With rev-vdW-DF2, we obtain for the neutral silver vacancy in Ag1 Au1 S2 (space group P21/c, monoclinic) (32-atom cell) a calculated largest E_g near the Fermi energy of 0.229 eV and a calculated occupied-unoccupied gap of 0.000 eV. With r²SCAN+D3(BJ), we obtain for cadmium at the germanium position in Ge1 S2 (space group P42/nmc, tetragonal) (1 in 8) a calculated largest E_g near the Fermi energy of 1.431 eV and a calculated occupied-unoccupied gap of 0.000 eV. Measurements on undoped Ge1 S2 (phase not stated) find a band gap of 3.4 eV. With GW (G0W0 from r²SCAN), we obtain for cobalt at the gallium position (4-fold site) in Ca2 Ga2 O5 (space group Ima2, orthorhombic) (25% Co) a calculated largest E_g near the Fermi energy of 3.159 eV and a calculated occupied-unoccupied gap of 3.159 eV. With sX-LDA, we obtain for VAl2Cl8 (space group C2/c) a calculated largest E_g near the Fermi energy of 5.171 eV, a calculated occupied-unoccupied gap of 5.171 eV and a maximum site-projected spin moment of 2.745 μB. With DFT-r2SCAN, we obtain for bismuth at the tin position in Ag2 Mg1 Se4 Sn1 (space group I-42m, tetragonal) (1 in 4) a calculated largest E_g near the Fermi energy of 0.293 eV and a calculated occupied-unoccupied gap of 0.000 eV. With optB88-vdW, we obtain for silver at the copper position in Ba2 Cd2 Cu2 S5 (space group C2/m, monoclinic) (1 in 6) a calculated largest E_g near the Fermi energy of 1.032 eV and a calculated occupied-unoccupied gap of 1.032 eV. In experiments on undoped Ba2 Cd2 Cu2 S5 (C2/m), the band gap is 2.21 eV (UV-vis diffuse reflectance). Calculations on N substituting for O (next to 3 Ni) in Ni3ZnO7 (space group R-3) (1 in 28) with DFT-r2SCAN yield a calculated largest E_g near the Fermi energy of 0.707 eV and a calculated occupied-unoccupied gap of 0.707 eV. Calculations on cesium at the barium position (8-fold site) in Ba4 Ir1 O6 (space group R-3c, rhombohedral) (1 in 16) with revPBE0 yield a calculated largest E_g near the Fermi energy of 1.219 eV, a calculated occupied-unoccupied gap of 0.604 eV, a total spin moment m_s of the cell of 5 μB and a maximum site-projected spin moment of 0.804 μB.